r2SCAN+D4 predicts that the (100) surface of Ag3Sb (Pmmn) (4.9 Å film) has a work function of 4.35 eV. GGA-PBE predicts that the (11-20) face of WC-type niobium nitride (P-6m2) (14.8 Å thick) has a work function of 4.06 eV. Measurements on NbN (phase not stated) find a work function of 3.92 eV. LDA predicts that the (0 1 0) face of Ag2PdO2 (Immm) (9.1 Å thick) has a work function of 5.38 eV. GGA-PBEsol gives a (100)-oriented film of CaCO (approximately 9 Å thick, with Ge on the outermost C sites) a work function of 4.04 eV. GGA-PBEsol predicts that the (10-10) face of Sn3SSe2 (P-3m1) (3.6 Å thick) has a work function of 4.36 eV. GGA-PBE gives a (100)-oriented film of TaWGe2Si2 (ca. 8 Å thick, in the ordered crystal's own setting, outermost Ge sites occupied by C) a work function of 4.51 eV. GGA-PBE gives the (11-20) surface of AuInSn (P3m1) (3.7 Å film) a work function of 4.22 eV. GGA-PBEsol gives a (110) film of TaC (about 9 Å thick) a work function of 4.08 eV. GGA-PBE predicts that the (100) surface of PtNiGeSi (P21) (9.7 Å film) has a work function of 4.66 eV. GGA-PBEsol gives the (0 1 0) face of ordered TiSi0.5Ge0.5 (P2_1/m) (5.4 Å thick) a work function of 4.13 eV. GGA-PBE predicts that the (0 0 1) face of WMo2Si6 (C222) (13.2 Å thick) has a work function of 4.41 eV. GGA-PBEsol gives the (1 1 1) face of gold (Au) (Fm-3m) (9.4 Å thick) a work function of 5.26 eV. As measured, the (111) surface of Au (Fm-3m) has a work function of 5.31 eV (fcc, (111) face). WC gives the (0001) face of hcp nickel (P6_3/mmc) (16.3 Å thick) a work function of 5.21 eV. In experiments on Ni (fcc, Fm-3m), the work function is 5.15 eV. GGA-PBEsol predicts that the (1 0 0) face of Ag2NiSn (P4/nmm) (6.3 Å thick) has a work function of 4.57 eV. WC predicts that the (11-20) face of TiRh (P-6m2) (8.6 Å thick) has a work function of 3.93 eV. GGA-PBE gives the (100) surface of LuOs2Si2 (I4/mmm) (4.1 Å film) a work function of 4.35 eV. GGA-PBE gives Si_Sc in a sheet of ScTeCl (+1% in-plane biaxial strain, 25% Si doping) a work function of 4.81 eV. GGA-PBE predicts that the (1 0 0) face of ZrLiSiAs (P4/nmm) (3.6 Å thick) has a work function of 4.41 eV. GGA-PBEsol gives the (0 1 0) face of PtPd3Ni2Si3 (Amm2) (15.8 Å thick) a work function of 4.78 eV. PBEsol+D3(BJ) predicts that the (1 0 0) face of Au3CuSn4 (C2/m) (5.4 Å thick) has a work function of 4.16 eV. GGA-PBEsol gives the (1 0 0) face of IrPtSi2 (Pmn2_1) (3.5 Å thick) a work function of 4.72 eV. GGA-PBEsol gives the (1 1 0) face of Fe2CoNiB2 (Fmm2) (3.6 Å thick) a work function of 4.56 eV. rev-vdW-DF2 gives a nanosheet of TiMoTe4 (C2/m) (layer number N = 1) a work function of 5.24 eV. GGA-PBEsol gives the (0001) surface of D019 WCo3 (P63/mmc) (6.1 Å film) a work function of 5.21 eV. HSE06 predicts that a (0001)-oriented film of lanthanum trialuminide (LaAl3) (ca. 9 Å thick) (remark: doubtful: this k-mesh is coarse for a metal) has a work function of 3.02 eV. GGA-PBEsol gives the (010) surface of MgZnO2 (Cmmm) (3.9 Å film) a work function of 4.76 eV. r2SCAN+rVV10 predicts that the (0 0 1) face of Al2Cu (C2/m) (18.0 Å thick) has a work function of 4.24 eV. GGA-PBEsol gives the (11-20) face of TaWN2 (P-6m2) (7.2 Å thick) a work function of 4.58 eV. GGA-PBEsol predicts that the (1 0 0) face of TiNbO4 (I-4m2) (5.9 Å thick) has a work function of 3.49 eV. GGA-PBEsol gives a (0001) film of VSi2 (about 10 Å thick, with Ta for the outermost V) (remark: doubtful) a work function of 3.98 eV. GGA-PBE predicts that the (0001) face of alpha-titanium (P6_3/mmc) (11.5 Å thick) has a work function of 4.41 eV. Experimentally, it has a work function of 4.6 eV ((0001) face). PBEsol+D3(BJ) gives the (0 1 0) face of Al2B2As3Sb (Cm) (5.6 Å thick) a work function of 5.05 eV.